Computed values

HSE06+SOC gives α-AuSe a S (undoped, 300 K) of -17 uV/K, a S (undoped, 600 K) of -23 uV/K and a S (undoped, 900 K) of -25 uV/K.
r²SCAN+U gives ZnFe2F6 (P4_2/mnm) a one-dimensional rms displacement of Zn atoms at 298 K of 0.086 Å, a one-dimensional rms displacement of Fe atoms at 298 K of 0.083 Å and a one-dimensional rms displacement of F atoms at 298 K of 0.110 Å.
r²SCAN+SOC predicts that Cu2BeSiS4 (I-42m) has a Seebeck coefficient Sa of the undoped material at 900 K of -567 uV/K and an intrinsic c-axis thermopower at 900 K of 400 uV/K.
r²SCAN+U and HSE06 predicts that La2ZnCrO6 (P-1) has a static relative permittivity of 36.1.
r2SCAN gives Ag2Cr2GeS6 (C2/m) an Ag phonon band center of 78 cm^-1, a Cr phonon band center of 239 cm^-1, a Ge phonon band center of 178 cm^-1 and a S phonon band center of 275 cm^-1.
r²SCAN+SOC predicts that electrons in SrPd (Cmcm) (remark: The undoped crystal's own electrons and holes change the coefficient by 10 μV/K or more up to 10²⁰ per cm³ at 300 K, up to 10²¹ at 600 K and up to 10²¹ at 900 K, and the second set's often at heavier doping and lower temperature too. Those values hang on the overlap, and on giving electrons and holes the same relaxation time) has a thermopower S with 1e+18 carriers/cm³ at 300 K of -2 uV/K, a thermopower S with 1e+19 carriers/cm³ at 300 K of -3 uV/K, a thermopower S with 1e+20 carriers/cm³ at 300 K of -11 uV/K and a thermopower S with 1e+21 carriers/cm³ at 300 K of -29 uV/K.
r²SCAN+SOC gives electrons in Sr2Zn2O2SeS (P3m1) a thermopower S with 1e+18 carriers/cm³ at 300 K of -333 uV/K, a thermopower S with 1e+19 carriers/cm³ at 300 K of -152 uV/K and a thermopower S with 1e+20 carriers/cm³ at 300 K of -47 uV/K.
r2SCAN predicts that NaCu3F7 (C2/c) has a lattice vibrational free energy at 50 K of 48 meV per atom, a lattice vibrational free energy at 100 K of 45 meV per atom, a lattice vibrational free energy at 200 K of 31 meV per atom, a lattice vibrational free energy at 298 K of 8 meV per atom, a lattice vibrational free energy at 600 K of -101 meV per atom and a lattice vibrational free energy at 1000 K of -304 meV per atom.
r2SCAN gives LaGdO3 (Pnma) a formation energy from the elements of -3.67 eV atom⁻¹.
r2SCAN predicts that Li4Ca(BO3)2 (Pnnm) has a dNN(B–O) of 1.37 Å, a dNN(Li–O) of 1.92 Å and a dNN(Ca–O) of 2.32 Å.
r2SCAN gives NaYSiS4 (P2_1) (300 K) a phononic part of the thermal conductivity of 0.75 W/(m K), a kL (no isotope scattering) of 0.77 W/(m K), a phonon thermal conductivity for a grain size of 100 nm of 0.67 W/(m K), a phonon thermal diffusivity Dph of 0.47 mm²/s, an isochoric volumetric heat capacity of 1.61 MJ/(m³ K) and an anharmonic phonon line width in % of frequency (heat-capacity-weighted average) of 6.5.
r2SCAN gives spinel CdCr2Se4 (Fd-3m) a maximum phonon wavenumber of 289 cm^-1, an average phonon frequency ⟨ω⟩ of 169 cm^-1, an equivalent Debye temperature for the first phonon frequency moment of 325 K, a widest phononic band gap of 16 cm^-1, a vibrational zero-point energy of 31.5 meV per atom and a specific heat at constant volume at 298 K of 0.308 kJ/(kg K). In the lab, it shows a Debye temperature of 237 K (polycrystal, calorimetric, low-temperature heat capacity).
r2SCAN gives CuAlTe2 (I-42d) a dE_g/dT due to thermal expansion at 300 K of -0.14 meV/K, a lattice expansion contribution to the zero-point renormalization of the band gap of -27 meV and a ΔEg(300 K) from thermal expansion (incl. zero-point) of -52 meV.
r2SCAN gives NdTaO4 (P2/c) a Nd phonon band center of 149 cm^-1, a Ta phonon band center of 185 cm^-1 and an O phonon band center of 448 cm^-1.
r2SCAN gives Ti5Si4 (Pnma) a lattice vibrational free energy at 50 K of 52 meV per atom, a lattice vibrational free energy at 100 K of 51 meV per atom, a lattice vibrational free energy at 200 K of 42 meV per atom, a lattice vibrational free energy at 298 K of 24 meV per atom, a lattice vibrational free energy at 600 K of -69 meV per atom and a lattice vibrational free energy at 1000 K of -250 meV per atom.
r²SCAN+SOC predicts that electrons in cubic Zn3N2 (remark: The undoped crystal's own electrons and holes change the coefficient by 10 μV/K or more up to 10¹⁸ per cm³ at 600 K and up to 10¹⁹ at 900 K, and the second set's often at heavier doping and lower temperature too. Those values hang on the gap, and on giving electrons and holes the same relaxation time. r2SCAN usually makes a gap too narrow. HSE06 gives these bands a gap of 0.93 eV) has a peak thermoelectric power factor per relaxation time at 300 K of 0.55 ×10¹⁰ W/(m K² s), a peak thermoelectric power factor per relaxation time at 600 K of 2.0 ×10¹⁰ W/(m K² s) and a peak thermoelectric power factor per relaxation time at 900 K of 4.3 ×10¹⁰ W/(m K² s).
r2SCAN predicts that Cu2MgSn3S8 (R-3m) has a maximum phonon wavenumber of 370 cm^-1, an average phonon frequency ⟨ω⟩ of 208 cm^-1, an equivalent Debye temperature for the first phonon frequency moment of 399 K, a widest phononic band gap of 0 cm^-1, a vibrational zero-point energy of 38.7 meV per atom and a specific heat at constant volume at 298 K of 0.415 kJ/(kg K).
r2SCAN predicts that luzonite-type Ga3AlAs4 has a specific heat at constant volume at 298 K of 0.341 kJ/(kg K).
HSE06+SOC gives electrons in Sn6SiO8 (P6_3mc) a thermopower S with 1e+18 carriers/cm³ at 300 K of -500 uV/K, a thermopower S with 1e+19 carriers/cm³ at 300 K of -306 uV/K, a thermopower S with 1e+20 carriers/cm³ at 300 K of -138 uV/K and a thermopower S with 1e+21 carriers/cm³ at 300 K of -27 uV/K.
r²SCAN and r²SCAN+rVV10 gives Sr4SbAsO (I4mm) a max. EO coefficient rij of 1.61 pm/V, a maximum electro-optic figure of merit n³r of 29.8 pm/V and a maximum electro-optic figure of merit n³r/ε (ε along the field) of 2.08 pm/V.
r2SCAN predicts that YbBi2O4I (P4/mmm) has a magnetization M of 0.00 Bohr magnetons per atom. Measurements on YbBi2O4I (P4/mmm) find a saturation moment per atom of 0.225 μB (tetragonal P4/mmm, powder, in a saturating field, 0.4 K, isothermal magnetization up to 70 kOe).
HSE06+SOC predicts that Ag2In2TeSe3 (C2) has a largest principal value of the undoped σ/τ tensor at 600 K of 0.00083 ×10¹⁸ per Ω m s, a largest principal value of the undoped σ/τ tensor at 900 K of 0.025 ×10¹⁸ per Ω m s, an electrical conductivity divided by relaxation time (undoped, second-best conducting axis, 600 K) of 0.00078 ×10¹⁸ per Ω m s, an electrical conductivity divided by relaxation time (undoped, second-best conducting axis, 900 K) of 0.024 ×10¹⁸ per Ω m s, a σ3/τ (undoped, 600 K) of 0.00072 ×10¹⁸ per Ω m s and a σ3/τ (undoped, 900 K) of 0.022 ×10¹⁸ per Ω m s.
r2SCAN gives Ag2Ga2SeS3 (C2) a Fröhlich coupling constant α for electrons of 0.384, an electron polaron binding energy Ep of 13 meV, an effective mass of the electron polaron of 0.17 m₀, a Fröhlich polaron coupling constant for holes of 0.786, a stabilisation energy of the hole polaron of 27 meV and an average ħω_LO of 34 meV.
r²SCAN+SOC predicts that holes in In2P2O7 (P21/c) (remark: The holes are so heavy that they may hop rather than move in bands, which the calculation assumes) has a thermopower S with 1e+18 carriers/cm³ at 300 K of 706 uV/K, a thermopower S with 1e+19 carriers/cm³ at 300 K of 508 uV/K, a thermopower S with 1e+20 carriers/cm³ at 300 K of 311 uV/K and a thermopower S with 1e+21 carriers/cm³ at 300 K of 123 uV/K.